First-principles data

DFT-r2SCAN gives the Pt4Y3(11-20) surface [R-3] a work function Φ of 3.9 eV.
r²SCANh gives chalcopyrite MgSiAs2 a calculated minimum direct energy gap of 1.95 eV, a ρ_calc of 3.61 g cm⁻³ and an energy above the lowest-energy combination of other phases of -23 meV per atom. Experimentally, it has a band gap of 1.83 eV.
DFT-r2SCAN gives Ag9Au17Te [Imm2] a ρ_calc of 15.36 g cm⁻³, an energy above the lowest-energy combination of other phases of 40 meV per atom, a cohesion energy of 3.23 eV atom⁻¹ and a density of states at the Fermi level of 0.26 per eV per atom.
DFT-r2SCAN gives V3Hf2Si [P6_3/mmc] an E_form of -0.3 eV atom⁻¹.
DFT-r2SCAN predicts that Ca15Ge8SiO32 [P1] has an energy above the lowest-energy combination of other phases of 30 meV per atom.
DFT-r2SCAN gives Al4Na3KTe6 [C2/m] a net magnetization of 0.0 μB per atom.
DFT-r2SCAN gives Ga2Zn7Ge3O16 [P2] a ρ_calc of 6.12 g cm⁻³, an energy above the lowest-energy combination of other phases of 3 meV per atom and a cohesion energy of 4.42 eV atom⁻¹.
RPBE predicts that the (101) surface of Cu31S16 [P1] (slab: large) has a DFT (RPBE) adsorption energy for H* of 0.14 eV.